ZrTc₂ [Fd-3m, #227]; linear response in r2SCAN; EPC constant λ: 1.77
BaMg2Se3 [Cc]; DFT-PBEsol; cell volume per atom: 29 Å^3/atom
LiBiTe₂ [R-3m, #166], temperature: 300, doping: 19; a constant relaxation time in r2SCAN; Seebeck coefficient at 300 K and an electron concentration of 10¹⁹ cm⁻³ in the constant relaxation time approximation: -321 μV K⁻¹; S (p = 10¹⁹ cm⁻³, T = 300 K, constant τ): 392 μV K⁻¹
LaSb₂Te [Cmcm, #63]; r2SCAN+rVV10; magnetic moment: 0.0 μ_B/atom
Lu₃NiZn₃Ge₂ [P-62m, #189]; DFT (r2SCAN); volumetric mass density: 9.60 g/cc; decomposition energy (negative if stable): -36 meV/atom; cohesive energy Ec: 3.99 eV per atom; total DOS at the Fermi energy: 0.32 per eV per atom
BiGeSBr₃ [P3m1, #156]; r2SCAN+D4; E_form: -0.6 eV per atom
LaTh₂Ni₂ [Cmmm, #65], no spin; DFT (r2SCAN); volumetric mass density: 9.57 g/cc; cohesive energy Ec: 5.29 eV per atom; total DOS at the Fermi energy: 1.124 per eV per atom
BaSrO₂ [Fd-3m, #227]; hybrid DFT (HSE06); calculated direct gap Eg^dir: 3.87 eV; volumetric mass density: 5.60 g/cc; decomposition energy (negative if stable): 23 meV/atom
Tl₃SbTe₃ [P1, #1]; evGW0 from PBE; minimum direct band gap (evGW0): 1.15 eV
CaZn(SCN)₄ [C2, #5]; DFT (r2SCAN); calculated energy band gap: 3.7 eV
RbInS2 [I-42d]; hybrid DFT (HSE06); calculated direct gap Eg^dir: 2.87 eV
MgAg₄Cd₃ [R-3m, #166], wavelength: 633, thickness: 10; DFT-PBEsol; minimum ħω_p over polarizations: 7.65 eV; intermediate-to-maximum principal plasma frequency ratio: 1; reflectivity at 633 nm: 73 %; −ε′/ε″ (633 nm): 1.04; lightness in CIE L*a*b* colour space: 89; redness (a*): 1
TaO(PO₄) [Cc, #9]; G0W0 from r2SCAN; smallest direct energy gap from single-shot GW with r²SCAN orbitals and eigenvalues: 6.13 eV; offset of the smallest direct gap above the band gap in G0W0 starting from r2SCAN: 0.02 eV
LiCaSb [Pnma, #62]; r2SCAN+rVV10; maximum eigenvalue of the hole effective-mass tensor: 0.68 m_e; splitting between the top two valence bands at the VBM: 0.20 eV; minimum CB to CB+1 separation ΔE_min around the CBM: 0.00 eV; smallest separation ΔE_min to the next band for near-edge hole states: 0.12 eV; larger of the average electron and hole effective masses: 0.48 m_e
CaGeF₆ [R-3, #148]; DFT (r2SCAN); E_form: -3.3 eV per atom
Ca₃Rh₂O₆ [C2/m, #12]; DFT (r2SCAN); volumetric mass density: 5.09 g/cc; decomposition energy (negative if stable): 74 meV/atom; cohesive energy Ec: 5.26 eV per atom
LiDySiO4 [Pnma]; DFT (r2SCAN); high-frequency dielectric constant: 3.02; wavenumber of the softest optical phonon: -42 cm^-1; highest Γ-point phonon frequency including LO–TO splitting: 1069 cm^-1
HgCdS₂ [C2/c, #15]; hybrid DFT (HSE06); calculated direct gap Eg^dir: 2.32 eV
CaSi₂ [Cmmm, #65]; DFT (r2SCAN); E_form: -0.3 eV per atom [lab value: CaSi2 (R-3m): formation enthalpy = -113 kJ/mol, or -0.392 eV per atom (give or take 0.017, at 298 K, from vapour pressures by Knudsen effusion)]
NaAl(SO₄)₂ [P1, #1], no spin; DFT (r2SCAN); E_form: -2.0 eV per atom
CoNiBe₂ [Fm-3m, #225]; DFT (r2SCAN); cell volume per atom: 9 Å^3/atom
ThPtSi [I4₁md, #109]; DFT (r2SCAN); magnetic moment: 0.0 μ_B/atom
Hf₂Ru₃Si [P6₃/mmc, #194]; DFT-PBE; cell volume per atom: 16 Å^3/atom
half-Heusler LiGaSn; DFT (r2SCAN); cell volume per atom: 22 Å^3/atom
SrMgGe₂O₆ [R3, #146]; hybrid DFT (HSE06); cell volume per atom: 11 Å^3/atom
CsBi₂ClF₆ [Pnnm, #58]; r2SCAN+rVV10; lowest Γ-point optical vibrational wavenumber: 19 cm^-1; highest Γ-point phonon frequency including LO–TO splitting: 485 cm^-1; mean wavenumber of the polar vibrational modes: 99 cm^-1
NaBiTi₂O₆ [Pm, #6]; DFT-PBEsol; volumetric mass density: 6.10 g/cc [lab value: Na0.5Bi0.5TiO3 (alloy, rhombohedral perovskite, R3c): density = 6.01 g/cm³ (ceramic, X-ray density, powder XRD Rietveld)]
Cs3Ir2Br9 [P63/mmc], element: Cs; r2SCAN, harmonic; lowest optical phonon frequency ω_opt(Γ) in r2SCAN (< 0 if imaginary): 17 cm^-1; largest vibrational wavenumber at the Brillouin-zone centre (r2SCAN, LO shift omitted): 231 cm^-1; lowest cell-doubling phonon frequency (r2SCAN, negative if imaginary): 8 cm^-1; phonon ω_min (r2SCAN, negative if imaginary, else 0): 0 cm^-1; highest phonon frequency calculated with r2SCAN: 231 cm^-1; average phonon frequency (r2SCAN): 105 cm^-1
HgSc₂O₄ [Fd-3m, #227]; hybrid DFT (HSE06); calculated energy band gap: 3.0 eV
K2P2S6 [Immm]; optB86b-vdW; volumetric mass density: 2.19 g/cc
TcIr₃PtBe₃ [Amm2, #38]; DFT (r2SCAN); E_form: -0.4 eV per atom
BiThO3(IO3) [Pbca]; r2SCAN+D4; magnetic moment: 0.0 μ_B/atom